First-principles data

GeSb2S4 (space group #160), at p = 6 GPa
functional: GW (G0W0 from PBEsol)
remark: doubtful: the step to a band edge, which was taken from another method's bands, may not hold here
calculated band-gap energy: 0.3 eV

Co3RuSi4 (space group #146)
functional: DFT-LDA
magnetic moment per atom: 0.0 μB/atom

Ta2O5 (space group #59), -1.5% [001] uniaxial strain
functional: GGA-PBEsol
V/N: 14 Å3/atom
expt.: unstrained Ta2O5 (Pmmm): volume 12.73 Å³/atom (diffraction)

V2Se3Te, freestanding sheet, in-plane strain: -2.4%, biaxial
functional: HSE
magnetic moment per atom: 0.3 μB/atom

W4SSe7 (space group Cm), +3% uniaxial strain along [100], other dimensions held
functional: GFN1-xTB (tight binding)
energy relative to the unstrained structure: 3.279 meV atom⁻¹
tension-positive uniaxial stress: 1.692 GPa

Ag2In2Bi (space group Cm)
functional: AM05
remark: doubtful: the k-mesh, or the interpolation on it, may be too coarse
average DOS within approximately ±0.2 eV of the Fermi level: 0.382 states/eV per atom

MnCuSb (space group #119)
functional: SevenNet-l3i5 (machine-learned potential)
V/N: 19 Å3/atom

Ge2S3Se, freestanding sheet
functional: GGA-PBE
remark: doubtful
valence band maximum below the vacuum level: 6.1 eV

ZnHgSSe (space group #160), (0001) biaxial strain, ε = +2%
functional: Stillinger-Weber (force field)
energy relative to the unstrained structure: 6.780 meV atom⁻¹
avg. in-plane stress (+ = tension): 2.293 GPa

MgTiTa2O8 (space group P2)
functional: MACE-MPA-0 (machine-learned potential)
lowest zone-center optical phonon frequency (negative if imaginary): 82.63 cm⁻¹

CdS (space group #186)
functional: GGA-PBE
calculated direct band gap: 1.052 eV
expt.: CdS (sphalerite, F-43m): band gap 2.42 eV (298 K)

Sn3GeSi2N8 (space group #6), (001) biaxial strain, ε = -1.5%
functional: GLLB-SC
calculated direct band gap: 2.832 eV

PdSr2TeO6 (space group #87)
functional: PET-OMat-S (machine-learned potential)
lowest zone-center optical phonon frequency (negative if imaginary): -52.19 cm⁻¹

Ba2ZrSnO6 (space group P4/mmm), +1.2% biaxial strain in the (001) plane
functional: GGA-PBE
lattice parameter along the a axis: 4.264 angstrom
lattice parameter c: 8.300 angstrom
theoretical density: 6.389 g/cc
nearest-neighbor distance averaged over all atoms: 2.270 angstrom
shortest bond length from Sn to its first coordination sphere: 2.057 angstrom
longest Sn bond length in the first coordination shell: 2.132 angstrom

NiPd5Ge3 (space group #38)
functional: r²SCAN
V/N: 15 Å3/atom

Al4GaIn2P7 (space group #44)
functional: GGA-PBE
formation energy: -0.5 eV/atom

TaSbO5 (space group Amm2), -2.4% uniaxial strain along [010], other dimensions held
functional: GGA-PBEsol
hole effective mass mh* harmonically averaged over directions: 2.012 m0
energy relative to the unstrained structure: 9.150 meV atom⁻¹
tension-positive uniaxial stress: -8.641 GPa

AlAg2Mg (space group #225)
functional: r²SCAN
B0: 92 GPa

AlGa2Sb3 (space group #8)
functional: GGA-PBE
V/N: 30 Å3/atom

WHfO4 (space group #31), (001) biaxial strain, ε = +2.4%
functional: DFT-LDA
average DOS within approximately ±0.4 eV of the Fermi level: 0.420 states/eV per atom

Sn3Ge3N8 (space group #5)
functional: GGA-PBE
electron effective mass: 0.11 m0

Al2ZrO5 (space group Cmcm)
functional: r²SCAN
V/N: 11 Å3/atom

Cu2Th (space group #191)
functional: GGA-PBEsol
average DOS within approximately ±0.2 eV of the Fermi level: 0.687 states/eV per atom
average electron speed at the Fermi level: 4.116 10⁵ m/s

CrC (space group #225)
functional: GGA-PBE
theoretical density: 6.141 g/cc
nearest-neighbor distance averaged over all atoms: 2.053 angstrom
lattice parameter along the a axis: 4.106 angstrom
average distance from the Cr site to its 6 nearest neighbors: 2.053 angstrom
expt.: a = 4.03 Å (NaCl type)